formula, space group, case, method, calculated band gap [eV], experiment
orthorhombic CaGa, Cmcm, -, optB86b-vdW, 0.00, -
rhombohedral K2Sn(BO3)2, R-3m, -, r2SCAN meta-GGA, 3.16, -
orthorhombic Bi2InTaO7, Imma, -, G0W0 with spin-orbit coupling, 3.07, Bi2InTaO7 (Fd-3m): band gap 2.81 eV
monoclinic Ag2In2TeS3, C2, -, r2SCAN meta-GGA, 0.74, -
hexagonal YAlCO, P6_3mc, -, rev-vdW-DF2, 1.38, -
beta-brass (CuZn), -, -, r2SCAN meta-GGA, 0.00, "band gap 0 eV (metallic, no gap)"
monoclinic ScOF, P21/c, -, GW (G₀W₀@r²SCAN), 7.45, -
rhombohedral Ca2Hf7O16, R-3, -, G0W0 with spin-orbit coupling, 6.52, -
rhombohedral BaNb2O3(AsO4)2, R-3c, -, HSE06 hybrid DFT, 4.09, -
BaPb6Sn2, Immm, -, r2SCAN meta-GGA, 0.00, -
Sn4SiSe6, Cc, -, r²SCAN+rVV10, 1.29, -
orthorhombic Bi2O2S, Pnnm, -, HSE06 hybrid DFT, 1.53, -
orthorhombic NbFeGe, Ima2, no spin, r2SCAN meta-GGA, 0.00, -
orthorhombic BaSi2, -, start: r²SCAN, GW (G₀W₀@r²SCAN), 1.44, band gap 1.24 eV (diffuse reflectance)
orthorhombic Gd4Te7, Pban, -, HSE06 hybrid DFT, 0.00, -
monoclinic Li2V4O11, C2, -, DD-r²SCANH, 2.89, -
orthorhombic AlBN2, Pmc2_1, -, HSE06 hybrid DFT, 5.45, -
rhombohedral YOF, R-3m, -, TASK, 6.59, band gap 7.2 eV (powder)
rhombohedral SrBi2Te4, R-3m, -, rev-vdW-DF2, 0.53, -
CsCuCdS2, I-4m2, -, HSE06 hybrid DFT, 2.28, -
orthorhombic BiCdSe2Br, Pnma, -, evGW0, 2.46, -
monoclinic Sr3Co2O6, C2/c, -, r²SCAN+U, 1.60, -
orthorhombic TlCuZrS3, Cmcm, -, HSE06 hybrid DFT, 1.55, -
AsTeSe2, P1, -, HSE06 hybrid DFT, 1.04, -